First-principles data

Compound & Space group & Case & Functional & Calculated band gap E$_{g}$ [eV] & lab value \\
\hline
tetragonal MgAg$_{2}$GeO$_{4}$ & I-4 & (100) surface plane, d$_{slab}$ = 12.5 Å & LDA & 0.42 & - \\
cubic BaPo & Fm-3m & (110) surface plane, d$_{slab}$ = 12.5 Å & SCAN+rVV10 & 1.36 & - \\
monoclinic InPS$_{2}$Se$_{2}$ & C2 & - & HSE06 & 2.67 & - \\
monoclinic Hf$_{2}$ZrS$_{4}$Se$_{2}$ & Cm & - & LDA & 0.60 & - \\
orthorhombic NdCoGe$_{2}$ & Cmcm & - & HISS & 0.00 & - \\
monoclinic Bi$_{2}$TeSe$_{2}$ & Cm & - & HSE06+D3(BJ) & 0.60 & Bi2TeSe2 (alloy, R-3m): band gap 0.25 eV (ARPES at 10-80 K) \\
monoclinic AgCd$_{2}$GaSe$_{4}$ & Cm & (010) surface plane, d$_{slab}$ = 4.2 Å & HSE03 & 2.51 & bulk AgCd2GaSe4 (phase not stated): band gap 1.7 eV (293 K, approximate value) \\
rhombohedral Ta$_{3}$Nb$_{3}$Pd$_{2}$ & R32 & - & r²SCAN & 0.00 & - \\
wurtzite BP & P63mc & (10-10) surface, 16.5 Å film & HSE06@PBE & 1.20 & bulk BP (F-43m): band gap 2.0 eV (300 K) \\
La2Rh2Zn & C2/c & (001) surface, 3.8 Å film & HISS & 0.00 & - \\
tetragonal TaCoCuAl & P4mm & (110) surface plane, d$_{slab}$ = 4.0 Å & r²SCAN & 0.00 & - \\
rhombohedral SrTiO$_{3}$ & R-3 & (10-11) surface plane, d$_{slab}$ = 13.3 Å & HSE06 & 4.76 & bulk SrTiO3 (cubic perovskite, Pm-3m): band gap 3.2 eV \\
Mo2SSeTe2 & Cm & sheet, 4 layers & HSE06+D3 & 1.20 & - \\
trigonal CoCu$_{3}$Al$_{6}$ & P3m1 & (11-20) surface plane, d$_{slab}$ = 4.1 Å & HISS & 0.00 & - \\
trigonal MgZn$_{2}$O$_{3}$ & P-3m1 & - & HSE12 & 4.28 & MgZn2O3 (alloy, P63mc): band gap 3.99 eV (film, optical transmission) \\
YAl & - & (001) slab, ca. 11 Å thick & HSE06 & 0.00 & - \\